Computed values

| Crystal | Symmetry | Case | Theory | Remark | Result | measured |
|---|---|---|---|---|---|---|
| trigonal ordered Ga0.5Al0.5N | P3m1, #156 | -0.8% biaxial strain in the (10-10) plane | GGA-PBE | - | average volume per atom 11.1 Å³/atom | - |
| GeSiO4 | P2/c | - | r²SCAN | - | average electron effective mass 0.32 m_0 | - |
| HfSSe | - | sheet | PW91 | - | electron affinity χ 5.05 eV | - |
| orthorhombic Sc2InN3 | Immm, #71 | - | HSEsol | - | computed E_g (direct) 2.805 eV | - |
| monoclinic HfZr2TiO8 | Pm, #6 | +3.6% shear strain between [010] and [100] | HSE | - | computed E_g (direct) 3.974 eV | - |
| tetragonal magnesium niobate | P-421m, #113 | - | GGA-PBE | - | harmonic mean of the directional hole effective masses 2.325 m_0; energy relative to the ordered P42/mnm structure -0.205 meV per atom | - |
| orthorhombic PtCu5 | Cmmm, #65 | -1% uniaxial strain along [001] | GGA-PBEsol | - | density of states within about 0.2 eV of the Fermi energy 0.315 states/eV per atom; energy relative to the unstrained structure 0.428 meV per atom; uniaxial normal stress (compression negative) -1.008 GPa | - |
| tetragonal tungsten disilicide | I4/mmm, #139 | -2.4% biaxial strain in the (001) plane | MACE-MPA-0 (machine-learned potential) | - | energy relative to the unstrained structure 34.28 meV per atom; mean biaxial stress (tension positive) -17.57 GPa | - |
| rhombohedral Pb3SiS8 | R-3m, #166 | +1.6% biaxial strain in the (0001) plane | GGA-PBEsol | - | density of states within about 0.4 eV of the Fermi energy 0.307 states/eV per atom | - |
| KFe2As2 | I4/mmm | - | GGA-PBEsol | - | magnetic moment 0.34 Bohr magnetons per atom | - |
| monoclinic Sn2GeSi3N8 | Pm, #6 | -3% biaxial strain in the (001) plane, other dimensions held | GGA-PBEsol | - | mean biaxial stress (tension positive) -10.80 GPa | - |
| tetragonal ordered InP0.6As0.4 | I-4m2, #119 | - | GFN1-xTB (tight binding) | - | C44 24.52 GPa; Poisson's ratio (Hill) 0.353; empirically predicted hardness H_V 3.029 GPa; polycrystalline longitudinal sound velocity 4.202 km s⁻¹; shear sound speed (polycrystalline) 2.003 km s⁻¹; Debye characteristic temperature from elastic data 223.2 K | - |
| TiAl2 | Cmmm | - | PET-OMat-S (machine-learned potential) | - | lowest ω_opt(Γ) (< 0 if imaginary) 212.5 1/cm | - |
| rhombohedral titanium monosulfide | R-3m, #166 | - | r²SCAN | - | density of states within about 0.2 eV of the Fermi energy 0.780 states/eV per atom | - |
| TiN | Fm-3m | on the lattice of HfN | GGA-PBEsol | - | density of states within about 0.2 eV of the Fermi energy 0.540 states/eV per atom; average Fermi velocity 5.838 10⁵ m/s; polycrystalline shear modulus in the Voigt-Reuss-Hill approximation 106.2 GPa; VRH-averaged elastic modulus E 243.4 GPa; C11 213.4 GPa; C12 65.18 GPa | unstrained TiN (Fm-3m): shear modulus 176.2 GPa, Young's modulus 440 GPa; unstrained TiN (cubic, Fm-3m): C11 625 GPa, C12 165 GPa |
| CuAu-type In0.5Ga0.5P | - | - | PBE0 | - | computed E_gap 2.15 eV | In0.5Ga0.5P (alloy, F-43m): band gap 1.9 eV (295 K) |
| RbKNiO2 | C2/c | - | r²SCAN | - | maximum local spin moment 1.590 μ_B | - |
| rhombohedral Zn2ZrTiO6 | R3, #146 | - | rigid-ion Morse (force field) | - | polycrystalline shear modulus in the Voigt-Reuss-Hill approximation 60.58 GPa; VRH-averaged elastic modulus E 160.6 GPa; C11 306.6 GPa; C12 124.4 GPa; C13 77.45 GPa; C33 231.3 GPa | - |
| BO2N | - | atomically thin sheet, -1% uniaxial strain in its plane, at right angles to a shortest lattice vector | SevenNet-0 (machine-learned potential) | - | energy relative to the unstrained structure 0.596 meV per atom; 2D uniaxial stress σ (positive in tension) -1.067 N/m | - |
| monoclinic Al8C3Si3 | Cm, #8 | - | GGA-PBE | - | average volume per atom 15.9 Å³/atom | - |
| tetragonal lead(II) oxide | P4/nmm, #129 | - | r2SCAN+rVV10 | - | average volume per atom 18.4 Å³/atom | volume 19.83 Å³/atom (295 K, diffraction) |
| 1T-tin diselenide | P-3m1, #164 | +2% biaxial strain in the (0001) plane | PBE+D3(BJ) | - | lowest ω_opt(Γ) (< 0 if imaginary) 127.6 1/cm | - |
| trigonal TaMoSe2Te2 | P3m1, #156 | - | PBE+D3(BJ) | - | formation energy per atom -0.49 eV/atom | - |
| trigonal TiSi2C3 | P3m1, #156 | -1.5% biaxial strain in the (0001) plane | mBJ | - | harmonic mean of the directional hole effective masses 0.769 m_0 | - |
| chromium oxybromide | - | atomically thin sheet | optB86b-vdW | - | average electron effective mass 0.92 m_0 | - |
| B1 rubidium chloride | - | +1.5% biaxial strain in the (001) plane | GGA-PBEsol | without LO-TO splitting | highest Γ-point phonon frequency 120 1/cm | RbCl (Fm-3m): highest zone-centre phonon 118 cm⁻¹ (film, far-infrared transmission) |
| trigonal Pb3P2As4Br4 | P3m1, #156 | on the lattice of Pb3P2As4I4 | rev-vdW-DF2 | - | ⟨d_NN⟩ 2.462 Å; mean distance between the Br site and its first-shell neighbors 2.403 Å | - |
| hexagonal indium phosphide | P63mc, #186 | on the lattice of InAs | PBEsol+D3(BJ) | - | lowest ω_opt(Γ) (< 0 if imaginary) 56.41 1/cm | - |
| rhombohedral IrCoSi4 | R-3m, #166 | - | GGA-PBEsol | - | computed E_gap 0.00 eV | - |
| orthorhombic Na2CoGeO4 | Pmn21, #31 | spins ferromagnetic | HSE | - | magnetic moment 0.38 Bohr magnetons per atom | - |
| monoclinic In2ScBN4 | Cm, #8 | - | GGA-PBEsol | - | crystal density 5.683 g/cm3; ⟨d_NN⟩ 1.836 Å; length of lattice vector a 11.81 Å; b-axis length 3.303 Å; length of lattice vector c 5.669 Å; lattice parameter β (conventional cell) 115.5 deg | - |
| orthorhombic Zr2NbSiO8 | Cmmm, #65 | - | r²SCAN | doubtful | density of states within about 0.4 eV of the Fermi energy 0.214 states/eV per atom | - |